compound  symmetry  case  method  remark  result  experiment
Cs2PbSnBr6  P4/mmm  P4/mmm order with 67% unlike pairs  r2SCAN+D3(BJ)  doubtful: it includes the strain energy of another functional's geometry  energy relative to the ordered Fm-3m structure 0.234 meV/atom  -
iron nickel silver oxide FeNi4Ag3O8  #12  -  DFT-r2SCAN  -  net magnetization 0.13 μ_B/atom  -
Ti2NBr  P-6m2  +2% biaxial strain in the (0001) plane, other dimensions held  DFT-PBEsol  -  average nearest-neighbor distance ⟨dNN⟩ 2.319 Å; minimum first-shell distance around Br 2.674 Å; largest Br–ligand distance in the first coordination shell 2.674 Å  -
BiNbO4 (bismuth orthoniobate)  #119  external pressure of 5 GPa  DFT-PBE  -  unit-cell edge length a 3.965 Å; cell length c 11.88 Å; density ρ 6.508 g/cc; average nearest-neighbor distance ⟨dNN⟩ 2.032 Å  BiNbO4 (phase not stated) at ambient pressure: density 7.297 g/cm³ (from XRD lattice parameters)
GeHfO4  #4  -  PBE0  -  theoretical band gap Eg 6.56 eV  -
Ca6N2SbAs  #225  (110) in-plane biaxial strain of -1.2%  PET-OMat-S (machine-learned potential)  -  volume 22.0 Å³/atom  -
TiSnS2Se2  #12  uniaxially strained by +3% along [010]  vdW-DF  -  volume 26.4 Å³/atom  -
MgHgZn2O4  P3m1  -  MACE-MPA-0 (machine-learned potential)  -  polycrystalline shear modulus in the Voigt-Reuss-Hill approximation 16.85 GPa; isotropic Young's modulus in the Voigt–Reuss–Hill (VRH) scheme 47.93 GPa; elastic modulus C11 140.9 GPa; elastic modulus C12 81.36 GPa; elastic modulus C13 77.56 GPa; elastic modulus C33 176.5 GPa  -
B2PN  #115  (001) in-plane biaxial strain of -0.8%  DFT-PBEsol  without LO-TO splitting  highest phonon wavenumber at q = 0 (without LO–TO splitting) 919 cm-1  -
Nb2VN3  Cm  +3% uniaxial strain along [001], other dimensions held  DFT-PBE  -  average nearest-neighbor distance ⟨dNN⟩ 2.176 Å; minimum first-shell distance around V 2.166 Å; largest V–ligand distance in the first coordination shell 2.241 Å  -
ε-gallium(II) selenide  -  -  PBE+D3(BJ)  -  hole effective mass mh* harmonically averaged over directions 0.202 m_e  hole mass 1.1 m_e (epsilon (AB stacking), in the basal plane, 85 K, ARPES)
Ge4SnS3Te2  #107  -  TPSS  doubtful: it includes the strain energy of another functional's geometry  ΔEf -0.17 eV/atom  -
Pt-Ag-In compound Pt6AgIn  #123  -  DFT-PBEsol  -  mean density of states in a window of roughly ±0.2 eV centred on EF 0.880 states/eV per atom  -
Nb6BiSb  Pm-3  -  PET-OMAD-S (machine-learned potential)  -  ΔEf -0.18 eV/atom  -
ZrTiO4  Pmma  -1.5% biaxial strain in the (001) plane  DFT-r2SCAN  -  lowest zone-centre optic mode frequency (negative when imaginary) -111.2 cm-1; average electronic part of the relative permittivity 4.984; directionally averaged long-wavelength refractive index 2.232  ZrTiO4 (Pbcn): refractive index 2.2 (film, at 500 nm)
yttrium scandium indium nitride YSc2InN4  #8  uniaxially strained by +0.5% along [100]  DFT-PBEsol  -  theoretical direct gap Eg,dir 0.671 eV  -